At the DFT (r2SCAN) level, Hf2GeN in P63/mmc (remark: without LO-TO splitting) shows an ω_max(Γ) of 526 cm^-1.

At the CHGNet 0.3.0+D3(BJ) (machine-learned potential) level, SeF6 in Im-3m (at 8 GPa) (remark: without LO-TO splitting) shows an ω_max(Γ) of 757 cm^-1.

At the MACE-MPA-0 (machine-learned potential) level, TaMg3N3 in Cmcm (+2% biaxial strain in the (100) plane, other dimensions held) (remark: without LO-TO splitting) shows an ω_max(Γ) of 763 cm^-1.

At the MACE-MPA-0 (machine-learned potential) level, Zn2AgAu2Sr in P-3m1 (remark: without LO-TO splitting) shows an ω_max(Γ) of 148 cm^-1.

At the DFT-PBEsol level, ZnS in P3m1 (+1% biaxial strain in the (11-20) plane) (remark: without LO-TO splitting) shows an ω_max(Γ) of 333 cm^-1. In the lab, unstrained ZnS (F-43m) shows a highest zone-centre phonon of 278 cm⁻¹ (at 16 K, by Raman scattering).

According to DFT (r2SCAN), GaSr2O3H in I4mm (remark: without LO-TO splitting) has an ω_max(Γ) of 932 cm^-1.

At the rVV10 level, ordered HfSe1.5Te0.5 in Cm (at 8 GPa) (remark: without LO-TO splitting) shows an ω_max(Γ) of 222 cm^-1.

At the Stillinger-Weber (force field) level, ordered Cd0.2Zn0.8S0.6Te0.4 in R3m (at 2 GPa) (remark: without LO-TO splitting) shows an ω_max(Γ) of 451 cm^-1.

According to DFT-PBEsol, ordered Mg0.8Zn0.2S0.8Se0.2 in R3m (remark: without LO-TO splitting) has an ω_max(Γ) of 396 cm^-1.

According to PET-OMAD-S (machine-learned potential), VZrC in C2/m (remark: without LO-TO splitting) has an ω_max(Γ) of 676 cm^-1.

At the r²SCAN+D3(BJ) level, BiSbTe2Cl2 in Pm (remark: without LO-TO splitting) shows an ω_max(Γ) of 189 cm^-1.

According to DFT (r2SCAN), FeAsS in P21/c (at 4.5 GPa) (remark: without LO-TO splitting) has an ω_max(Γ) of 474 cm^-1.

At the PET-OMAD-S (machine-learned potential) level, GaRhHf2 in P4/mmm (remark: without LO-TO splitting) shows an ω_max(Γ) of 181 cm^-1.

According to hybrid DFT (HSE06), Ru3ZrSi2 in P6/mmm (remark: without LO-TO splitting) has an ω_max(Γ) of 490 cm^-1.

According to EAM (force field), W5Ta in Cmmm (-2.4% uniaxial strain along [001]) (remark: without LO-TO splitting) has an ω_max(Γ) of 237 cm^-1.

According to DFT (r2SCAN), Ge3Si3C2 in Pmm2 (at 3 GPa) (remark: without LO-TO splitting) has an ω_max(Γ) of 650 cm^-1.

At the r²SCAN+D3(BJ) level, WSnS4 in P-6m2 (remark: without LO-TO splitting) shows an ω_max(Γ) of 415 cm^-1.

At the PET-OMAD-S (machine-learned potential) level, ordered In0.4Al0.6Sb in R3m (remark: without LO-TO splitting) shows an ω_max(Γ) of 316 cm^-1.

According to PET-OMAD-S (machine-learned potential), Zn3CdBe3Te7 in R3m (remark: without LO-TO splitting) has an ω_max(Γ) of 481 cm^-1.

At the hybrid DFT (HSE06) level, NaY2AgSe4 in P2/m (remark: without LO-TO splitting) shows an ω_max(Γ) of 219 cm^-1.

At the PET-OMat-S (machine-learned potential) level, Ga3Sc4N7 in R-3m (remark: without LO-TO splitting) shows an ω_max(Γ) of 651 cm^-1.

At the DFT (r2SCAN) level, Cd2BeO3 in Imm2 (-2.4% biaxial strain in the (001) plane, other dimensions held) (remark: without LO-TO splitting) shows an ω_max(Γ) of 812 cm^-1.

According to hybrid DFT (HSE06), C11b molybdenum digermanide (-1.2% uniaxial strain along [100]) (remark: without LO-TO splitting) has an ω_max(Γ) of 279 cm^-1.

At the SevenNet-l3i5 (machine-learned potential) level, ordered Sc0.5In0.25Al0.25N in P3m1 (on the lattice of Sc2GaAlN4) (remark: without LO-TO splitting) shows an ω_max(Γ) of 805 cm^-1.